Computed values

zinc-blende GaN, [111] axis strained uniaxially by +3% by DFT (LDA) -> volume per atom 11.4 Å^3/atom; vs measured: unstrained GaN (P63mc): volume 11.52 Å³/atom (diffraction)
ordered BaS0.25Se0.75 [Cmmm] by DFT-HSE06 -> calculated band gap 2.91 eV
WV2S2Se4 [Cm], lattice fixed to that of WMo2S2Se4 by r2SCAN+D3(BJ) (remark: without LO-TO splitting) -> highest Γ-point phonon frequency 404 cm^-1
Y3PdIn2 [P-3m1] by HSE12s -> calculated band gap 0.00 eV
NiSiP2 [P-4m2] by DFT-HSE06 (remark: doubtful: it includes the strain energy of another functional's geometry) -> heat of formation -0.27 eV per atom
half-Heusler TiIrAs by DFT-r2SCAN -> elastic stiffness c44 85.67 GPa, Hill-averaged Poisson ratio 0.332, longitudinal sound velocity vl (polycrystalline) 5.246 km s⁻¹, polycrystalline transverse sound velocity 2.630 km s⁻¹, Debye temperature derived from elastic moduli 340.5 K
Al4SiC4 [P6_3mc], [1-100] axis strained uniaxially by +3% by PBE0 -> calculated direct gap Eg,dir 3.226 eV, strain energy 10.22 meV atom⁻¹, applied uniaxial stress (σ > 0 for tension) 9.680 GPa; vs measured: unstrained Al4SiC4 (hexagonal wurtzite-type Al4SiC4, P63mc): smallest direct gap 3.2 eV (phase modulated spectroscopic ellipsometry)
LaGaSe2 [P2_1] by AM05 -> electron band mass 0.33 m_e
CuIn2PS2 [I-4m2] by DFT-PBEsol -> lowest zone-center optical phonon frequency (negative if imaginary) 54.02 cm^-1, average lattice thermal conductivity at 300 K 10.46 W/mK, κL perpendicular to c at 300 K 11.83 W/mK, κl,avg (300 K, no isotope scattering) 10.51 W/mK
AlIn3N2PAs [Pm] by DFT-HSE06 -> D(E) averaged from about 0.4 eV below to about 0.4 eV above EF 0.064 states/eV per atom, frequency of the highest optical mode at Γ in the computed cell 525.5 cm^-1, enthalpy of mixing ΔH_mix from the Pmm2 end members In4N2PAs and Al4N2PAs 27.73 meV atom⁻¹
LaAgCdSb2 [P3m1], sheared by +3% between the [11-20] and [1-100] axes by DD-r2SCANH -> calculated band gap 0.62 eV
AlTaO4 [F-43m], lattice fixed to that of AlVO4 by PBE0-1/3 (remark: without LO-TO splitting) -> highest Γ-point phonon frequency 1302 cm^-1